GGA-PBEsol gives Ta2Nb2CN3 (space group I4/mmm) (at 2.5 GPa) a mean atomic volume of 10.5 Å3/atom.

GGA-PBE gives A15 GaMo3 (space group Pm-3n, no. 223) (uniaxial strain ε = +1.5% along [001]) a mean atomic volume of 15.4 Å3/atom. Experiment gives unstrained GaMo3 (Pm-3n) a volume of 15.06 Å³/atom (40 K, diffraction).

rev-vdW-DF2 predicts that O2SnSr (space group P4mm, no. 99) has a mean atomic volume of 16.9 Å3/atom.

WC predicts that ScGaN2 (space group P4/mmm) has a mean atomic volume of 10.5 Å3/atom.

GGA-PBEsol predicts that AlN8Sc5Y2 (space group C222, no. 21) has a mean atomic volume of 11.7 Å3/atom.

PET-OMat-S (machine-learned potential) predicts that Al5CoNi3Ru (space group Amm2, no. 38) (uniaxial strain ε = +3% along [010]) has a mean atomic volume of 12.5 Å3/atom.

PET-MAD-S 1.6 (machine-learned potential) gives AsIn3Sb2 (space group I-4m2, no. 119) ((001) in-plane biaxial strain of +2.25%) a mean atomic volume of 33.3 Å3/atom.

SevenNet-l3i5+D3(BJ) (machine-learned potential) predicts that Cu2InAlO4 (space group P-3m1) has a mean atomic volume of 11.9 Å3/atom.

rev-vdW-DF2 gives C2NbZr (space group P4/mmm, no. 123) a mean atomic volume of 12.1 Å3/atom.

GGA-PBE gives Sn2Ge2SSe3 (space group R-3m) (+0.8% biaxial strain in the (0001) plane) a mean atomic volume of 24.9 Å3/atom.

GFN1-xTB (tight binding) predicts that NbSi6C5Ge2 (space group R3m) has a mean atomic volume of 14.9 Å3/atom.

GFN1-xTB (tight binding) gives GaAl4As5 (space group R3m) a mean atomic volume of 22.1 Å3/atom.

MACE-MPA-0 (machine-learned potential) predicts that Ga2SeTe (space group Fmmm, no. 69) has a mean atomic volume of 26.7 Å3/atom.

DFT-LDA gives Ge4SSe3 (space group Pm) (-1% biaxial strain in the (001) plane) a mean atomic volume of 20.8 Å3/atom.

PET-OMat-S (machine-learned potential) predicts that AgAu2 (space group Cmcm, no. 63) has a mean atomic volume of 17.9 Å3/atom.

r²SCAN gives Al2As3Ga (space group Imm2, no. 44) a mean atomic volume of 22.9 Å3/atom.

GGA-PBEsol gives AlAsIn2Sb2 (space group F222, no. 22) ((001) in-plane biaxial strain of +1.5%) a mean atomic volume of 24.5 Å3/atom.

PET-MAD-S 1.6 (machine-learned potential) predicts that CuN2Sb (space group I-42d, no. 122) has a mean atomic volume of 13.2 Å3/atom.

GGA-PBE gives GeN2Sn (space group Ima2, no. 46) ((010) in-plane biaxial strain of -1.5%) a mean atomic volume of 14.1 Å3/atom.

GGA-PBE predicts that GeIn2O7Si (space group Cm, no. 8) ((100) in-plane biaxial strain of -1.5%) has a mean atomic volume of 12.7 Å3/atom.

GGA-PBEsol gives O5TiW (space group Pm, no. 6) (under 7.5 GPa pressure) a mean atomic volume of 11.4 Å3/atom.

r²SCAN gives O6Se2Sn (space group Pa-3, no. 205) a mean atomic volume of 15.5 Å3/atom.

r²SCAN predicts that Th3Tl5 (space group Cmcm, no. 63) ((001) in-plane biaxial strain of -0.5%) has a mean atomic volume of 28.3 Å3/atom.

GGA-PBE gives Rh3Cu3Al2 (space group R-3m) a mean atomic volume of 13.6 Å3/atom.